Simulation summary

At the WC level, BeAlCo2 (Fm-3m) (remark: doubtful) shows a DOS near E_F (about ±0.4 eV) of 0.549 states/eV per atom.
According to DFT-LDA, the In(Si) defect in silicon-II (In doping level: 2.08%) (remark: doubtful) has a DOS near E_F (about ±0.4 eV) of 0.368 states/eV per atom.
According to r2SCAN+D3(BJ)-ATM, TiReSi (P-62m, no. 189) has a DOS near E_F (about ±0.4 eV) of 0.241 states/eV per atom.
At the GGA-PBE level, a neutral Fe-on-Ni antisite in FeNiN (P4/mmm) (24-atom cell) shows a DOS near E_F (about ±0.4 eV) of 0.904 states/eV per atom, a spin polarization around the Fermi energy of -31.66 %, a net spin magnetic moment per cell of 20.62 Bohr magnetons and a maximum local spin moment of 2.189 Bohr magnetons.
According to r²SCAN, TaWTe4 (P-6m2, no. 187) (-3% biaxial strain in the (0001) plane) (remark: doubtful) has a DOS near E_F (about ±0.4 eV) of 0.471 states/eV per atom.
According to r²SCAN, MoPAs (Cm) has a DOS near E_F (about ±0.4 eV) of 0.293 states/eV per atom.
According to r²SCAN, cubic Heusler Mn3Ge has a DOS near E_F (about ±0.4 eV) of 0.844 states/eV per atom, a spin polarization around the Fermi energy of -48.14 % and a maximum local spin moment of 3.559 Bohr magnetons. In experiments on Mn3Ge (P63/mmc), the ordered moment is 2.2 μB (for Mn, give or take 0.1, at 10 K, by polarised neutron diffraction, on a single crystal).
According to r²SCAN, the Lu(La) defect in LaY3Se4 (Pm-3m, no. 221) (1 of 4 replaced) has a DOS near E_F (about ±0.4 eV) of 0.521 states/eV per atom.